Simulation summary

When Nb2Ta2CN (P3m1) is calculated with AM05, the E_f is -0.8 eV/atom. We ran r²SCAN on CaHgC4N4S4 (I-4) (remark: doubtful: two programs disagree under PBEsol) and found that its mean atomic volume is 20 Å^3/atom. We ran PBEsol on Al2CuAg (I4/mmm) and found that its bulk modulus is 112 GPa. When BaN2 (C2/c) (on the lattice of RaN2) is calculated with r²SCAN, the mean nearest-neighbour distance is 1.708 Å and the average nearest-neighbor distance at the 10-coordinate Ba site is 3.012 Å. We ran r2SCAN+SOC on TiSi2-type TiGe2 and found that its mean atomic volume is 16 Å^3/atom. Experiment gives it a volume of 15.97 Å³/atom (diffraction). When ordered Mg0.5Cd0.5S (P3m1) (uniaxial strain ∥ [1-100]: -1%) is calculated with BEEF-vdW, the calculated smallest valence-to-conduction band gap at the same k-point is 1.974 eV. When PtNb (P4/nmm) is calculated with PBEsol+DMFT, the largest persistent d-electron local moment in the paramagnet is 0.081 Bohr magnetons, the largest instantaneous d-shell magnetic moment is 1.727 Bohr magnetons and the quasiparticle mass renormalization is 1.065. When TiHfN2O (I4mm) is calculated with WC, the calculated bandgap energy is 1.0 eV. We ran WC+SOC on PdAuIn2 (P4/mmm) and found that its N(E) within ~0.2 eV of EF is 0.281 states/eV per atom and its mean Fermi speed is 9.821 10⁵ m/s. When CSi5 (Cmc2_1) is calculated with r²SCAN, the mean atomic volume is 18 Å^3/atom. When RhLaH6 (R-3m) is calculated with LDA, the CBM effective mass is 0.51 m_0. We ran PBEsol on NiIrFe (I4mm) and found that its mean atomic volume is 12 Å^3/atom. When VNbF6 (I4/mmm) (uniaxial strain ∥ [110]: +1%) is calculated with PBEsol, the N(E) within ~0.4 eV of EF is 0.517 states/eV per atom, the highest Gamma-point phonon wavenumber of the calculated cell is 546.3 1/cm, the largest atomic spin magnetic moment is 1.994 Bohr magnetons, the E(ε) − E(0) is 1.174 meV atom⁻¹ and the uniaxial stress σ (positive in tension) is 2.360 GPa. We ran LDA on ordered In0.5Al0.5P (P-4m2) ((110) biaxial strain, ε = +0.5%) and found that its E(ε) − E(0) is 0.327 meV atom⁻¹ and its half-trace of the in-plane stress tensor (compression negative) is 0.547 GPa. We ran r2SCAN+rVV10 on NiV4 (C2/m) (fixed V4Rh cell) and found that its N(E) within ~0.2 eV of EF is 1.333 states/eV per atom. When Al4Zn2PdNiEu2 (Amm2) is calculated with PBEsol+U, the total magnetic moment per atom is 1.4 μB/atom. We ran LDA on TiZr2C3 (I4/mmm) and found that its N(E) within ~0.2 eV of EF is 0.132 states/eV per atom. We ran PBEsol+DMFT on Bi3Mn6Se2S (C2/m) (remark: not the ground state) and found that its largest persistent d-electron local moment in the paramagnet is 4.065 Bohr magnetons and its largest instantaneous d-shell magnetic moment is 4.138 Bohr magnetons. When Al6CuAgBa2 (R-3m) is calculated with HSE06, the N(E) within ~0.2 eV of EF is 0.294 states/eV per atom. When ordered Ba0.5Sr0.5O2 (Cmmm) is calculated with r2SCAN+D4, the calculated bandgap energy is 3.1 eV. We ran HSE06 on MgCdGe4 (P2/m) and found that its N(E) within ~0.4 eV of EF is 0.209 states/eV per atom and its formation energy referenced to the R-3m phases of MgGe2 and CdGe2 is 9.403 meV atom⁻¹. We ran r²SCAN on AlCuAg2 (P4mm) and found that its mean atomic volume is 15 Å^3/atom. We ran Stillinger-Weber (force field) on Zn3CdTeSe3 (Pm) and found that its bulk modulus is 66 GPa. When BaCaZnIn (F-43m) is calculated with PET-OMat-S (machine-learned potential) (remark: without LO-TO splitting), the highest-frequency Γ mode without LO–TO splitting is 123 1/cm.